formula  space group  theory  result  experiment
rhombohedral barium cyanamide  -  r²SCAN+rVV10  formation energy -0.92 eV per atom  BaCN2 (phase not stated): formation enthalpy -63.6 kcal/mol (298 K)
BaAg2GeS4  I-42m  r²SCAN+rVV10, averaged at 300 K  mean hole mass 0.56 mₑ  -
CdSiAs2  Pna21  DD-RSH-CAM with spin-orbit coupling  computed band gap 1.68 eV  CdSiAs2 (I-42d): band gap 1.6 eV
Na2LiNb3O9  P3c1  r²SCAN  electronic permittivity 4.76; lowest optical vibration at Γ 78 cm⁻¹; highest vibration at Γ, with the longitudinal shift 912 cm⁻¹; mean frequency of the polar vibrations 171 cm⁻¹  -
tetragonal Cl4ILaTl2  No. 123  GGA-PBEsol  formation energy -1.62 eV per atom  -
orthorhombic BeHNb  No. 63  r²SCAN  density 6.12 g/cm³; energy above competing phases -94 meV/atom; cohesive energy 4.55 eV/atom; states at Fermi level 0.13 per eV per atom  -
scheelite-type rubidium perrhenate  -  r²SCAN  density 4.95 g/cm³; energy above competing phases -184 meV/atom; cohesive energy 5.33 eV/atom  density 4.99 g/cm³ (H0_4)
orthorhombic MgO4Rb2Si  No. 36  r²SCAN  net magnetic moment 0.00 μB per atom  -
hexagonal PPdPr  No. 194  r²SCAN  formation energy -1.38 eV per atom  -
monoclinic C5Nb6  -  r²SCAN  share of sunlight that a flat surface absorbs 40 %; plasmonic quality −ε1/ε2 at 633 nm 0.10; reflectance at 633 nm 60 %; transmittance of daylight through a film 10 nm thick 20 %; contrast of the reflectance between polarisations at 633 nm 3 points; ratio of the second-greatest to the greatest of the three principal plasma energies 0.92  -
cubic Ge2Pd  No. 205  r²SCAN  density 7.48 g/cm³; energy above competing phases 241 meV/atom; cohesive energy 3.99 eV/atom; states at Fermi level 0.47 per eV per atom  -
tetragonal GaO6SbSr2  No. 87  r²SCAN  hole mass in the heaviest direction 2.62 mₑ; holes' distance to the next band at their edge 0.00 eV; electrons' least distance to the next band, among the states near their edge 3.89 eV; holes' least distance to the next band, among the states near their edge 0.00 eV; distance from the electrons' edge to the other spin's 0.00 eV; distance from the holes' edge to the other spin's 0.00 eV  -
FeO  P4/nmm  r²SCAN  net magnetic moment 0.00 μB per atom  -
monoclinic Br5LaSr  No. 11  HSE  computed band gap 4.08 eV  -
tetragonal AgTe2Y  No. 113  HSE06+D3  volume 27.7 Å³ per atom  -
tetragonal MgSe2Zn  No. 122  r²SCAN+rVV10  mass of the electrons' large polaron 0.193 mₑ; mass of the holes' large polaron 1.199 mₑ; Fröhlich coupling α of the electrons 0.54; binding of the electrons' large polaron 19.5 meV; Fröhlich coupling α of the holes 1.28; binding of the holes' large polaron 46.5 meV  -